Calculated properties

Crystal  Space group  Theory  Result  measured
Li<sub>3</sub>C<sub>2</sub>I  R3m  HSE06  computed least direct gap 4.40 eV  -
Ti<sub>2</sub>RuO<sub>6</sub>  Pmn2<sub>1</sub>  r2SCANh  computed least direct gap 1.26 eV; density 5.20 g/cm³; energy above competing phases 30 meV/atom  -
Be<sub>2</sub>C  P6<sub>3</sub>mc  r2SCANh  computed least direct gap 4.20 eV; density 2.39 g/cm³; energy above competing phases 154 meV/atom  Be2C (Fm-3m): density 2.4 g/cm³
ZnBeMo2N4  P3m1  HSE06  computed least direct gap 1.61 eV  -
Ag2GaAlTe4  I-4  HSE06  computed least direct gap 1.64 eV  -
SnSe<sub>3</sub>  C2  r2SCAN+rVV10  computed least direct gap 0.54 eV  -
CaYNTe  R3m  HSE06  computed least direct gap 1.61 eV; computed band gap with spin-orbit coupling 0.27 eV  -
Sr3O(OH)4  P-3m1  HSE06  computed least direct gap 5.01 eV  -
Na2O6RhSn  P21/c  HSE06  computed least direct gap 1.22 eV  -
α-PbO2-type SnO<sub>2</sub>  Pbcn  r2SCAN+rVV10  computed least direct gap 2.13 eV  SnO2 (Pbcn): band gap 3.74 eV (film, optical transmission)
PtSnO<sub>4</sub>(CO<sub>2</sub>)  P2/m  r2SCAN+rVV10  computed least direct gap 0.72 eV  -
RbSrSb  P4/nmm  HSE06  computed least direct gap 1.92 eV  -